Compound	Space group	System	Functional	Remark	Result	lab value
Y3Se2	R-3c	-	PBEsol+SOC	-	theoretical E_g 0.00 eV	-
RhYPO (100)	P4/nmm	thickness t = 5.9 Å	r²SCAN	-	specific surface energy 1.38 J m-2	-
anti-K2NiF4-type K4OBr2	-	neutral interstitial H atom (H(i)), supercell size: 35 atoms	HSE06	doubtful: the k-mesh, or the interpolation on it, may be too coarse	theoretical largest E_g near the Fermi energy 2.088 eV	-
Sn4Au2Sr3	C2/m	-	PBEsol	-	theoretical E_g 0.00 eV	-
gamma-Mg2GeO4	-	Sr-on-Mg substitution (Sr(Mg)), 1/8 substitution	r²SCAN	doubtful	ΔE_sub 2.23 eV	-
MgIn2Se4	I-4	Hg substituting for In (site 1 of 2), 1 in 10	HSE06	-	theoretical largest E_g near the Fermi energy 1.905 eV; theoretical energy of the lowest unoccupied state relative to the highest occupied state 0.000 eV; total spin magnetic moment of the cell 1 μB; largest single-site spin moment (m_max) 0.127 μB	-
K2Pb2AsSb	P3m1	-	HSE06	-	theoretical largest E_g near the Fermi energy 0.597 eV; theoretical energy of the lowest unoccupied state relative to the highest occupied state 0.597 eV	-
InAgSr6	C2/m	neutral Ag monovacancy (V(Ag)), supercell size: 32 atoms	r2SCAN+SOC	-	density of states N(E) averaged over approximately E_F ± 0.4 eV 0.953 states/eV per atom	-
Ba2Rh5Ge4	Fmmm	neutral N interstitial, 33-atom cell, from the pure elements	HSE06	doubtful: it includes the strain energy of another functional's geometry	formation enthalpy 0.53 eV	-
IrTiSi	P31m	neutral Ti-on-Ir antisite (Ti(Ir)), supercell size: 27 atoms	rev-vdW-DF2	doubtful: the average over energy may be far from the value at the Fermi level itself, and can even change the other way	density of states N(E) averaged over approximately E_F ± 0.4 eV 0.626 states/eV per atom	-
Cd2HgSSe2	I-4m2	(100) surface, 8.5 Å film	PBEsol+D3	-	specific surface energy 0.49 J m-2	-
B5N4As	Imm2	-	PBEsol	-	density of states N(E) averaged over approximately E_F ± 0.4 eV 0.037 states/eV per atom	-
Zn2Au2Ti (001)	Cmcm	thickness t = 4.3 Å	PBEsol	-	density of states N(E) averaged over approximately E_F ± 0.2 eV 0.745 states/eV per atom	-
Cs2Cu2SSe	Amm2	(010) surface, 8.0 Å film	r2SCAN+SOC	doubtful: it includes the strain energy of another functional's geometry	specific surface energy 0.32 J m-2	-
Ga4In3P4As3	R3m	neutral In-on-As antisite (In(As)) (next to 1 Ga and 3 In), supercell size: 42 atoms	HSE06	doubtful: the moment doesn't fit the electron count, so bands are partly filled on this k-mesh	theoretical energy of the lowest unoccupied state relative to the highest occupied state 0.000 eV; total spin magnetic moment of the cell 1 μB; largest single-site spin moment (m_max) 0.161 μB	-
PdIr4Nb5	P4/mmm	-	PBEsol	-	density of states N(E) averaged over approximately E_F ± 0.2 eV 0.813 states/eV per atom	-
SnYMg14	P-6m2	neutral Mg monovacancy (V(Mg)) (next to 10 Mg and 2 Sn), supercell size: 32 atoms	LDA	-	density of states N(E) averaged over approximately E_F ± 0.4 eV 0.530 states/eV per atom	-
Cu6Sr2As5 (101)	I4/mmm	thickness t = 4.1 Å	PET-OMat-S (machine-learned potential)	-	specific surface energy 0.65 J m-2	-
TlHgCsCl6	P312	Ga-on-Tl substitution (Ga(Tl)), 1/6 substitution	HISS	-	theoretical largest E_g near the Fermi energy 3.811 eV; theoretical energy of the lowest unoccupied state relative to the highest occupied state 3.811 eV	-
BaCaMn2O5	P4/mmm	neutral Ca-on-Mn antisite, 36-atom cell	PBEsol+DMFT	not the ground state	largest screened d-shell local moment in the paramagnetic phase 3.764 μB; max. instantaneous d moment 3.869 μB	-
ordered CdS0.75Se0.25 (110)	Pmn21	thickness t = 10.9 Å	vdW-DF2	doubtful: it includes the strain energy of another functional's geometry	specific surface energy 0.40 J m-2	-
RhNaRb2Cl6	P-3m1	-	r²SCAN	doubtful	effective mass of electrons 1.48 mₑ	-
RuMnNbTi	P4mm	-	MVS	-	density of states N(E) averaged over approximately E_F ± 0.2 eV 0.260 states/eV per atom	-
Al3Cu4W	-	(110) film, ≈8 Å thick, Al → Ta substitution at the outermost Al sites	rev-vdW-DF2	-	density of states N(E) averaged over approximately E_F ± 0.2 eV 0.663 states/eV per atom	-
RhPt3In	Cmcm	(001) surface, 7.9 Å film	PBEsol	-	density of states N(E) averaged over approximately E_F ± 0.2 eV 1.117 states/eV per atom	-
PtTe2	Pnma	-	PBEsol	-	cell volume per atom 24.6 Å³ per atom	PtTe2 (P-3m1): volume 24.43 Å³/atom (diffraction)
PdLi2Br6	P-31m	neutral Li self-interstitial (Li(i)), 27-atom host supercell, chemical potentials taken from the elemental phases	r²SCAN	doubtful: it includes the strain energy of another functional's geometry	formation enthalpy -2.65 eV	-
MoBaF6	-	(11-20) film, ≈11-Å-thick layer with the outermost F substituted by Br, indices in the ordered crystal's lattice basis	HISS	-	CBM depth below vacuum 6.85 eV	-
Zr2Sc2N3 (001)	C2/m	thickness t = 16.3 Å	SOGGA	-	density of states N(E) averaged over approximately E_F ± 0.2 eV 0.521 states/eV per atom	-
NiRu3	P-6m2	-	HISS	-	density of states N(E) averaged over approximately E_F ± 0.2 eV 0.561 states/eV per atom; average v_F 6.622 10⁵ m/s	-
RhIrMnHf	F-43m	-	r²SCAN	-	magnetic moment 1.24 μB/atom	-
FeAgS2O8	C2/m	neutral O self-interstitial (O(i)), supercell size: 36 atoms	r²SCAN	not the ground state	total spin magnetic moment of the cell 15 μB; largest single-site spin moment (m_max) 4.056 μB	-